Calculated properties

Formula	Symmetry	Case	Method	Remark	Theoretical direct gap Eg,dir [eV]	experiment
trigonal gallium aluminum nitride Ga2AlN3	#156	-	HSE06@PBE	-	3.769	Ga2AlN3 (alloy, P63mc): band gap = 4.09 eV (film, photoluminescence peak)
orthorhombic rubidium nickel telluride Rb2NiTe2	#71	-	RPBE	-	0.666	-
YAgSTe	Pmm2	+1% biaxial strain in the (001) plane	PBE0@PBE	-	2.072	-
hexagonal Al2SSe	#187	fixed Ga2SeS cell	DFT (LDA)	-	1.728	-
MoWS2Te2	P-6m2	-	PBE+D3(BJ)	doubtful: the gap is so narrow that the bands may be crossed or inverted	0.376	-
SiGe	Cm	-1.2% uniaxial strain along [010]	GFN1-xTB (tight binding)	-	0.293	-
2H-copper aluminum oxide	-	external pressure of 4 GPa	HSEsol	-	3.849	-
cubic calcium titanate	#221	-	DFT-r2SCAN	-	2.820	CaTiO3 (orthorhombic perovskite, Pnma): smallest direct gap = 3.5 eV (Gamma-Gamma, approximate)